formula & symmetry & measured & functional & volume [A^3/atom] \\
\hline
mercury thiogallate (HgGa$_2$S$_4$) & C2 & HgGa2S4 (I-4): volume = 22.21 Å³/atom (diffraction) & r²SCAN & 22.9 \\